Calculated properties

With DFT-r2SCAN, we obtain for ordered Mg0.2Zn0.8O (No. 71) a theoretical smallest direct gap of 2.032 eV. Experiment gives Mg0.2Zn0.8O (alloy, Fm-3m) a smallest direct gap of 4.73 eV (film, abstract says band gap). Calculations on BiSb5SeTe8 (Cm) with HSE06+D3 yield a theoretical smallest direct gap of 0.572 eV. With DFT-HSE06, we obtain for the WAlN2 (11-20) surface (No. 156) (4.5 Å film) a theoretical smallest direct gap of 0.635 eV. With rMS-RPBEl, we obtain for the Si2CGe (100) surface (No. 5) (17.2 Å film) a theoretical smallest direct gap of 0.542 eV.